[PET-OMat-S (machine-learned potential)] trigonal AuCuSn₂ (P3m1): Voigt–Reuss–Hill shear modulus = 23.69 GPa, Young's modulus (Voigt–Reuss–Hill average) = 64.02 GPa, elastic constant C11 = 93.77 GPa, elastic constant C12 = 60.72 GPa, elastic constant C13 = 53.06 GPa, elastic constant C33 = 128.1 GPa
[rev-vdW-DF2] orthorhombic PtSn₄ (Ccce), biaxially strained by +1% in the (001) plane: density of electronic states g(E) within roughly 0.2 eV on either side of the Fermi level = 0.366 states/eV per atom, average in-plane stress (σxx + σyy)/2 (tensile > 0) = 1.128 GPa
[GFN1-xTB (tight binding)] monoclinic In₃Ga₃As₅Sb (Cm), under uniaxial strain of +1.5% in the [010] direction: strain energy per atom = 0.839 meV atom⁻¹, applied uniaxial stress (σ > 0 for tension) = 0.664 GPa
[r²SCAN] rock-salt ZrN (Fm-3m): density of electronic states g(E) within roughly 0.2 eV on either side of the Fermi level = 0.324 states/eV per atom, Fermi velocity averaged over the Fermi surface = 10.46 10⁵ m/s, Voigt–Reuss–Hill shear modulus = 160.8 GPa, Young's modulus (Voigt–Reuss–Hill average) = 401.0 GPa, elastic constant C11 = 562.3 GPa, elastic constant C12 = 115.3 GPa; vs measured: shear modulus 160 GPa, Young's modulus 510 GPa (fcc), C11 471 GPa (rock salt), C12 88 GPa (rock salt)
[GGA-PBEsol] Pt4AuCuSn2 (Amm2): density of electronic states g(E) within roughly 0.2 eV on either side of the Fermi level = 0.360 states/eV per atom
[GGA-PBEsol] 2H-copper gallium oxide: lowest optical phonon frequency at Γ (imaginary shown as negative) = 52.21 cm-1
[r²SCAN] marcasite-type OsP2 (Pnnm), -1% uniaxial strain along [100]: strain energy per atom = 1.734 meV atom⁻¹, applied uniaxial stress (σ > 0 for tension) = -3.745 GPa
[PBE+D3(BJ)] Sb2Se2Te (R-3m), -0.5% uniaxial strain along [1-100]: lowest optical phonon frequency at Γ (imaginary shown as negative) = 58.17 cm-1
[PET-OMat-S (machine-learned potential)] Mg3MnO4 (Pm-3m), +1% biaxial strain in the (001) plane: average volume per atom = 10.3 Å³ per atom
[GGA-PBEsol] Mg2Ag3In3 (P-6m2), -2.4% biaxial strain in the (0001) plane: density of electronic states g(E) within roughly 0.2 eV on either side of the Fermi level = 0.288 states/eV per atom
[SevenNet-l3i5 (machine-learned potential)] ZnSnPAs (I212121), +1.5% uniaxial strain along [001]: strain energy per atom = 0.866 meV atom⁻¹, applied uniaxial stress (σ > 0 for tension) = 0.767 GPa
[vdW-DF-C09] NbPtS₄, nanosheet, +2.4% in-plane biaxial strain (remark: doubtful: the average over energy may be far from the value at the Fermi level itself, and can even change the other way): density of electronic states g(E) within roughly 0.2 eV on either side of the Fermi level = 0.580 states/eV per atom
[MACE-MPA-0 (machine-learned potential)] hexagonal HfMoN₂ (P6̄m2): lowest optical phonon frequency at Γ (imaginary shown as negative) = 139.4 cm-1
[WC] trigonal Ga₂AlPAs₂ (P3m1): average volume per atom = 22.3 Å³ per atom
[LDA] tetragonal Zr₂Ni (I4/mcm), biaxially strained by -1.2% in the (001) plane: average volume per atom = 17.0 Å³ per atom; vs measured: unstrained Zr2Ni (I4/mcm): volume 18.32 Å³/atom (diffraction)
[GGA-PBE] NdFeCuSi3 (P-6m2), on the lattice of NdFeAuSi3: mean nearest-neighbour distance = 2.601 Å, avg. NN distance at the Cu site (6 neighbors) = 2.550 Å
[WC] hexagonal MoCo₂ (P6₃/mmc): calculated electronic band gap = 0.00 eV
[HSEsol] thallium phosphide, nanosheet (remark: doubtful: this k-mesh is coarse for a metal): work function = 5.56 eV
[vdW-DF-cx] rhombohedral Li₂CuAlAs₂ (R3m), at 10 GPa: average volume per atom = 15.2 Å³ per atom
[vdW-DF] rhombohedral scandium aluminate (R32) (remark: doubtful): mh* (harmonic average over directions) = 1.797 m_e
[GGA-PBE] monoclinic GeSi₅N₈ (Pm), applied [001]–[010] shear of +2.25%: calculated electronic band gap = 3.92 eV
[PW91] hexagonal potassium bismuthide (P6₃/mmc), at the lattice parameters of K₃Sb (remark: doubtful: the gap is so narrow that the bands may be crossed or inverted): calculated minimum vertical band gap = 0.158 eV
[MACE-MPA-0 (machine-learned potential)] MgSiAs2 (R-3m), +3% biaxial strain in the (0001) plane, other dimensions held: lowest optical phonon frequency at Γ (imaginary shown as negative) = 105.9 cm-1
[GGA-PBEsol] monoclinic SnSi₆C₃ (Cm): density of electronic states g(E) within roughly 0.2 eV on either side of the Fermi level = 0.214 states/eV per atom